{"compound": "Cs2RbCrF6", "space_group": "Fm-3m, no. 225", "method": "r²SCAN+rVV10", "electron effective mass [electron masses]": 2.32}
{"compound": "La2Zn5Al3", "space_group": "P-4m2, no. 115", "system": "neutral La vacancy defect, 40-atom cell, from the pure elements", "method": "hybrid DFT (HSE06)", "remark": "doubtful: it includes the strain energy of another functional's geometry", "formation energy [eV]": 4.4}
{"compound": "ordered Ba0.5Ca0.5TaO3", "space_group": "P4/mmm, no. 123", "system": "neutral Ta vacancy defect, 40-atom cell, from the pure elements", "method": "hybrid DFT (HSE06)", "remark": "doubtful: it includes the strain energy of another functional's geometry", "formation energy [eV]": -1.7}
{"compound": "Ce4S5O3", "space_group": "P-43m", "method": "SevenNet-0 (machine-learned potential)", "highest zone-centre vibration of the computed cell [cm⁻¹]": 329.6}
{"compound": "MgTaPt2", "system": "(110) surface slab, about 12 Å thick", "method": "MS-PBEl", "work function [eV]": 4.4}
{"compound": "ZrMnGe2", "space_group": "P4/nmm", "system": "(100) surface, 11.2 Å film", "method": "DFT-LDA", "remark": "doubtful: it includes the strain energy of another functional's geometry", "surface energy [J/m²]": 2.3}
{"compound": "Sc3Ni8In", "space_group": "R3m, no. 160", "system": "Mg substituting for In, 1 in 4", "method": "DFT (r2SCAN)", "density of states within about 0.4 eV of the Fermi level [states/eV per atom]": 0.794}
{"compound": "Rh2PtAl4", "space_group": "C2/m, no. 12", "method": "PBEsol+DMFT", "largest lasting moment of a d shell in the paramagnet [μB]": 0.000, "largest instantaneous moment of a d shell [μB]": 1.090, "mass enhancement of the quasiparticles": 1.029}
{"compound": "YZrN2(11-20) surface", "space_group": "R-3m, no. 166", "system": "13.2 Å film", "method": "DFT-LDA", "work function [eV]": 2.1}
{"compound": "CsVSe3", "space_group": "C2221", "method": "DFT (PBEsol)", "formation energy [eV per atom]": -0.9}
{"compound": "MnP-type PdSn", "method": "DFT (PBEsol)", "volume [Å³ per atom]": 19, "observed": "volume 18.74 Å³/atom (diffraction)"}
{"compound": "Ag4Cd2SnPbTe8", "space_group": "Amm2", "method": "DFT (PBEsol)", "formation energy [eV per atom]": -0.1}